First-principles data

Crystal	Symmetry	System	observed	Theory	Calculated VBM–CBM gap [eV]
Nb6WPt	I4/mmm	-	-	DFT (r2SCAN)	0.00
In7AlP8	R3m	on the lattice of In7AlAs8	-	MS1	0.67
mohite (Cu2SnS3)	-	at 9 GPa	-	hybrid DFT (HSE06)	0.99
tetragonal Rb2PtF4Cl2	I4/mmm	-	-	r²SCAN-L	1.89
orthorhombic FrCs3Br4	Cmmm	-2.25% biaxial strain in the (010) plane, other dimensions held	-	DFT (PBEsol)	4.20
hexagonal Na2Be2PAs	P-6m2	-	-	DD-RSH-CAM	2.12
Cd3Zn3Se5Te	P3m1	-	-	hybrid DFT (HSE06)	1.37
cubic CaTe	Pm-3m	at 1.5 GPa	CaTe (Fm-3m) at ambient pressure: optical gap 4.1 eV	DFT (LDA)	0.00
monoclinic AgAl5	C2/m	-	-	DFT (PBEsol)	0.00
tetragonal Li2TlAlSe4	I-4	-	-	DFT (r2SCAN)	1.92
B2 TiCo	Pm-3m	+1% biaxial strain in the (110) plane	unstrained TiCo (Pm-3m): band gap 0 eV (a metal, no gap)	DFT (r2SCAN)	0.00
monoclinic RbBr2	C2/m	-	-	DFT (PBEsol)	1.84
rhombohedral Rh2Cu3	R-3m	+0.5% biaxial strain in the (0001) plane	-	HSE03	0.00
Zn2As	P4/nmm	-	-	hybrid DFT (HSE06)	0.00
tetragonal Ca5Bi2O2	P4/mmm	-	-	r²SCAN0	2.26
Ga2AsP	Cm	-	Ga2AsP (alloy, F-43m): band gap 2.0 eV (300 K)	MN15-L	1.59